Task: estimate the r2SCAN+U result for Ni16MnSn15O48 in R3 (remark: the magnetic order is undecided).
Answer: site magnetic moment (max.) 2.67 Bohr magnetons, saturation magnetic polarisation Js 0.04 T and energy advantage of parallel spin alignment over the best alternative arrangement -4 meV per magnetic atom

Q: What does r²SCAN give for DyVO3 in Pnma (remark: 4f moments left out; the magnetic order is undecided)?
A: The site magnetic moment (max.) is 1.50 Bohr magnetons, the saturation magnetic polarisation Js is 0.42 T and the energy advantage of parallel spin alignment over the best alternative arrangement is 1 meV per magnetic atom.
In experiments on it, the ordered moment is 7.8 μB (single crystal, for Dy, 6 K, single-crystal neutron diffraction).

Q: What does r²SCAN give for orthorhombic Fe₂Rh₅Si in Pbam, no. 55?
A: The site magnetic moment (max.) is 3.41 Bohr magnetons, the saturation magnetic polarisation Js is 1.08 T, the magnitude of the spin polarisation P at the Fermi energy is 10 % and the energy advantage of parallel spin alignment over the best alternative arrangement is 71 meV per magnetic atom.

Task: estimate the r2SCAN+rVV10 result for triclinic Cd₃Hg₈Te₁₂Ti in P1, no. 1.
Answer: site magnetic moment (max.) 1.44 Bohr magnetons, saturation magnetic polarisation Js 0.00 T and energy advantage of parallel spin alignment over the best alternative arrangement -6 meV per magnetic atom

Task: estimate the r²SCAN result for trigonal Ga₁₆MoO₄₈Si₁₅ in P312, no. 149 (remark: the magnetic order is undecided).
Answer: site magnetic moment (max.) 1.01 Bohr magnetons, saturation magnetic polarisation Js 0.03 T and energy advantage of parallel spin alignment over the best alternative arrangement 0.0 meV per magnetic atom

Task: estimate the r²SCAN result for triclinic Hf₁₅O₃₂W in P1, no. 1 (remark: the magnetic order is undecided).
Answer: site magnetic moment (max.) 0.92 Bohr magnetons, saturation magnetic polarisation Js 0.04 T and energy advantage of parallel spin alignment over the best alternative arrangement 0.0 meV per magnetic atom

Task: estimate the r²SCAN result for Sm2Co5B4 in Fmmm (remark: 4f moments left out).
Answer: site magnetic moment (max.) 0.72 Bohr magnetons, saturation magnetic polarisation Js 0.05 T, magnitude of the spin polarisation P at the Fermi energy 47 % and energy advantage of parallel spin alignment over the best alternative arrangement 19 meV per magnetic atom

Task: estimate the r²SCAN result for Ca2RhIrO6 in P21/c.
Answer: site magnetic moment (max.) 0.68 Bohr magnetons, saturation magnetic polarisation Js 0.21 T, magnitude of the spin polarisation P at the Fermi energy 100 % and energy advantage of parallel spin alignment over the best alternative arrangement 18 meV per magnetic atom

Q: What does GGA-PBEsol give for triclinic Fe₄Ge₈HoO₂₈Y₃ in P1, no. 1 (remark: 4f moments left out)?
A: The site magnetic moment (max.) is 3.67 Bohr magnetons, the saturation magnetic polarisation Js is 0.00 T and the energy advantage of parallel spin alignment over the best alternative arrangement is -53 meV per magnetic atom.

Task: estimate the r²SCAN result for tetragonal Al₂Co₃Fe in P4/mmm, no. 123.
Answer: site magnetic moment (max.) 3.03 Bohr magnetons, saturation magnetic polarisation Js 0.89 T, magnitude of the spin polarisation P at the Fermi energy 39 % and energy advantage of parallel spin alignment over the best alternative arrangement 21 meV per magnetic atom

Task: estimate the r2SCAN+rVV10 result for triclinic Ge₂Mn₁₃ in P-1, no. 2.
Answer: site magnetic moment (max.) 3.74 Bohr magnetons, saturation magnetic polarisation Js 0.00 T and magnitude of the spin polarisation P at the Fermi energy 0.00 %

Q: What does r²SCAN give for triclinic Bi₁₅CrO₄₈Y₁₆ in P1, no. 1 (remark: the magnetic order is undecided)?
A: The site magnetic moment (max.) is 2.33 Bohr magnetons, the saturation magnetic polarisation Js is 0.03 T and the energy advantage of parallel spin alignment over the best alternative arrangement is 0.0 meV per magnetic atom.

Task: estimate the r2SCANh result for monoclinic Hg₈Mg₇NiO₁₆ in C2/m, no. 12 (remark: the magnetic order is undecided).
Answer: site magnetic moment (max.) 1.70 Bohr magnetons, saturation magnetic polarisation Js 0.06 T and energy advantage of parallel spin alignment over the best alternative arrangement 0.0 meV per magnetic atom

Task: estimate the r2SCAN+rVV10 result for ErFeRu in Imma (remark: 4f moments left out).
Answer: site magnetic moment (max.) 2.78 Bohr magnetons, saturation magnetic polarisation Js 0.63 T, magnitude of the spin polarisation P at the Fermi energy 6 % and energy advantage of parallel spin alignment over the best alternative arrangement 14 meV per magnetic atom

Task: estimate the r²SCAN result for Ti13O22 in Cmce.
Answer: site magnetic moment (max.) 0.24 Bohr magnetons, saturation magnetic polarisation Js 0.00 T, magnitude of the spin polarisation P at the Fermi energy 0.00 % and energy advantage of parallel spin alignment over the best alternative arrangement -9 meV per magnetic atom

Task: estimate the r²SCAN result for Lu17Al6TcO36 in P1 (remark: the magnetic order is undecided).
Answer: site magnetic moment (max.) 1.23 Bohr magnetons, saturation magnetic polarisation Js 0.03 T and energy advantage of parallel spin alignment over the best alternative arrangement 0.0 meV per magnetic atom